When Cd3PCl3 [#6] is calculated with HSE06, the calculated energy gap is 2.05 eV. Measurements on Cd3PCl3 (phase not stated) find an optical gap of 2.7 eV (UV-visible absorption).

We ran HSE06 on PdCuO2 [#166] (remark: doubtful: the run may have ended in a false, metastable or unconverged electronic or spin state) and found that its calculated energy gap is 0.00 eV.

When MgVO2 [C2/m] (+2% uniaxial strain along [100]) is calculated with PBEsol+DMFT, the calculated energy gap is 2.72 eV.

We ran mBEEF on Nb3Au2 [#139] (+1.2% (001) biaxial strain) and found that its calculated energy gap is 0.00 eV.

We ran LC-ωPBE on Cd6SnO8 [Fm-3m] and found that its calculated energy gap is 6.62 eV.

When IrSn2 [#140] is calculated with HSE06, the calculated energy gap is 0.00 eV. In experiments on IrSn2 (Fm-3m), the band gap is 0 eV (a metal, no gap).

When TiTaNb2 [#47] (in the TiTaW2 lattice) is calculated with HSE06, the calculated energy gap is 0.00 eV.

When Ta4WNb [#123] is calculated with PBEsol, the calculated energy gap is 0.00 eV.

We ran r²SCAN on BaNi2As2 [#12] and found that its calculated energy gap is 0.00 eV. As measured, it has a band gap of 0 eV (a metal, no gap).

When iridium(VI) oxide (IrO3) [#182] is calculated with PBEsol+SOC, the calculated energy gap is 0.00 eV.

We ran HSE06 on NaAlS2 [#119] and found that its calculated energy gap is 3.53 eV.

We ran r2SCAN+SOC on WC-type tantalum(III) nitride (-1.5% (10-10) biaxial strain) and found that its calculated energy gap is 0.00 eV. In experiments on unstrained TaN (ε, hexagonal B35), the band gap is 0 eV (a metal, no gap).

We ran SCAN+rVV10 on Sb2SnSe5 [#1] (-2.4% (001) biaxial strain, out-of-plane dimension fixed) and found that its calculated energy gap is 1.34 eV.

We ran r²SCAN on Ba2AuAgAs2 [#38] and found that its calculated energy gap is 0.00 eV.

We ran B3LYP on ordered Mg0.5Cd0.5Se [#160] and found that its calculated energy gap is 2.61 eV.

We ran PBEsol+SOC on RuPt3 [P4/mmm] and found that its calculated energy gap is 0.00 eV.